| Formula | Space group | Case | Method | Remark | Result | observed |
|---|---|---|---|---|---|---|
| GaN | - | shear strain of +2.25% between the [11-20] and [1-100] directions | HISS | - | calculated band gap 3.98 eV | unstrained GaN (2H, P63mc): band gap 3.39 eV (direct) |
| ScAg4 | I4/m | - | PBEsol | - | volume 17.2 Å³/atom | volume 17.58 Å³/atom (diffraction) |
| CaSnF6 | P312 | - | PBEsol | without LO-TO splitting | top optical phonon 576 cm-1 | - |
| YbRu2Si2 | I4/mmm | - | PBEsol | - | density of states within about 0.4 eV of the Fermi level 3.220 states/eV per atom | - |
| Mg2PtAg | Cmmm | - | r2SCAN | - | energy of formation -0.55 eV/atom | - |
| Ni2CuZn4 | I4/mmm | - | r2SCAN | - | volume 13.1 Å³/atom | - |
| YbRu2P2 | I4/mmm | - | BEEF-vdW | - | density of states within about 0.2 eV of the Fermi level 0.289 states/eV per atom | - |
| rhombohedral BiFeO3 | R3c | -3% biaxial strain in the (0001) plane, other dimensions held | LDA+U | - | net moment 0.00 μB/atom | BiFeO3 (perovskite): saturation moment per atom 0.01 μB (in a saturating field, 5 K, weak ferromagnetism of canted antiferromagnet, epitaxial film, SQUID magnetometry) |
| Al3Ga2PAs4 | Imm2 | at 2 GPa | PBEsol | without LO-TO splitting | top optical phonon 427 cm-1 | - |
| LiHfPdIn | F-43m | - | SevenNet-l3i5 (machine-learned potential) | without LO-TO splitting | top optical phonon 333 cm-1 | - |
| AuBiW2O8 | I-4 | - | DD-r2SCANH+SOC | - | calculated band gap 2.62 eV | - |
| Y3Ir2Pd | P4/mmm | - | r2SCAN | doubtful | density of states within about 0.2 eV of the Fermi level 0.458 states/eV per atom | - |